Compound & Symmetry & Functional & Remark & Result & experimental value \\
\hline
molybdenum trioxide & P6$_3$, #173 & HSE06 & - & calculated least direct gap 4.07 eV; calculated band gap with spin-orbit coupling 3.72 eV; density 4.86 g/cm³; energy above competing phases 81 meV/atom & MoO3 (molybdite, Pnma): density 4.72 g/cm³ (calculated from X-ray cell); MoO3 (orthorhombic alpha-MoO3, Pnma): smallest direct gap 3.2 eV (nanostructure, diffuse reflectance spectroscopy), band gap 3.2 eV \\
Rb$_2$GdYS$_4$ & R$\bar{3}$m, #166 & HSE06 & - & calculated least direct gap 3.28 eV & - \\
Mg$_3$Ga$_3$N$_5$ & P2/m, #10 & HSE06 & - & calculated least direct gap 2.37 eV; calculated band gap with spin-orbit coupling 2.37 eV; density 4.51 g/cm³; energy above competing phases 38 meV/atom & - \\
TbB3O6 & C2/c & HSE06 & 4f levels left out & calculated least direct gap 7.69 eV & - \\
Lu$_2$Sc$_2$C$_3$ & I2$_1$3, #199 & HSE06 & - & calculated least direct gap 1.15 eV & - \\
Bi$_3$TaO$_7$ & C222$_1$, #20 & HSE06 & - & calculated least direct gap 3.52 eV & - \\
MgCd$_2$ZnAs$_4$ & P2$_1$, #4 & HSE06 & - & calculated least direct gap 1.16 eV & - \\
copper thiophosphate & I$\bar{4}$2m, #121 & r2SCAN & - & calculated least direct gap 1.37 eV & - \\
LaAlN$_2$ & P3$_1$21, #152 & HSE06 & - & calculated least direct gap 3.96 eV; calculated band gap with spin-orbit coupling 3.63 eV; density 5.55 g/cm³; energy above competing phases -7 meV/atom & - \\
CuTa$_3$O$_8$ & C2/c, #15 & r2SCAN & - & calculated least direct gap 1.12 eV & - \\
niobium tetrafluoride & I4/mmm, #139 & HSE06 & - & calculated least direct gap 2.65 eV & - \\
ZnCoS$_2$ & P$\bar{4}$m2, #115 & HSE06 & - & calculated least direct gap 3.44 eV & - \\